Computed values

Calculations on Ag3TiF7 in R3m with DFT-PBEsol (remark: doubtful) yield a hole mass (harmonic mean over directions) of 3.197 m_e. With DFT-HSE06, we obtain for CaPbHf2O6 in Imm2 a density of 8.675 g/cm³, a mean distance to the nearest neighbour of 2.153 Å, a lattice constant a of 5.787 Å, a lattice constant b of 8.062 Å, a lattice constant c of 5.746 Å and a mean distance from the Ca site to its 12 nearest neighbours of 2.887 Å. Calculations on V4Ni in C2/m ((001) biaxial strain, ε = +1.5%) with DFT-r2SCAN yield a longest distance from Ni to its first shell of neighbours of 2.955 Å and a strain normal to the (001) plane of -1.412 %. Calculations on Rh3Zn2Sb in P-3m1 (uniaxially strained by +1% along [11-20]) with DFT-PBEsol yield a volume of 14.4 Å³/atom. With DFT (LDA), we obtain for CuAl2-type diiron boride (external pressure of 8 GPa) a density of states within about 0.2 eV of the Fermi level of 0.744 states/eV per atom, a spin polarisation near the Fermi level of -23.94 % and a largest spin moment on one atom of 1.977 μB. As measured, Fe2B (tetragonal CuAl2-type, I4/mcm) at ambient pressure has an ordered moment of 1.9 μB (for Fe). Calculations on CsH2I in Pmmn ((001) biaxial strain, ε = +1.6%) with MS2 yield an energy relative to the unstrained cell of 0.714 meV/atom and a mean in-plane stress, positive in tension of 0.230 GPa. Calculations on ZnY2O4 in Fd-3m with DFT-PBEsol yield a bulk modulus of 129 GPa. Calculations on NbRuMo in P3m1 with DFT-r2SCAN yield a volume of 15.7 Å³/atom. With PET-OMat-S (machine-learned potential), we obtain for FeIr7 in Fm-3m (remark: not the ground state; without LO-TO splitting) a top optical phonon of 202 cm-1. With PET-MAD-S 1.6 (machine-learned potential), we obtain for ZrAl3-type Pd3In in I4/mmm (-1% biaxial strain in the (100) plane) a lowest optical phonon at the zone centre (negative if imaginary) of 92.74 cm⁻¹. With PET-OMAD-S (machine-learned potential), we obtain for BaAs3 in C2/m ((001) in-plane biaxial strain of +1.6%, no out-of-plane cell relaxation) an energy relative to the unstrained cell of 3.869 meV/atom and a mean in-plane stress, positive in tension of 1.379 GPa. With vdW-DF2, we obtain for ilmenite-type NaNbO3 in R-3 (-1% biaxial strain in the (0001) plane) a volume of 13.3 Å³/atom. In the lab, unstrained NaNbO3 (R-3) shows a volume of 12.83 Å³/atom (diffraction). With HSE12, we obtain for thallium(I) tungstate in I-42m (remark: without LO-TO splitting) a top optical phonon of 960 cm-1. With PET-OMAD-S+D3(BJ) (machine-learned potential), we obtain for Li2TlGaTe4 in I-4 a volume of 29.7 Å³/atom. With r²SCAN+D3(BJ), we obtain for InAl2N3 in Imm2 a calculated smallest direct gap of 2.303 eV. With DFT-PBEsol, we obtain for TaNb3PN3 in Cm (remark: without LO-TO splitting) a top optical phonon of 547 cm-1.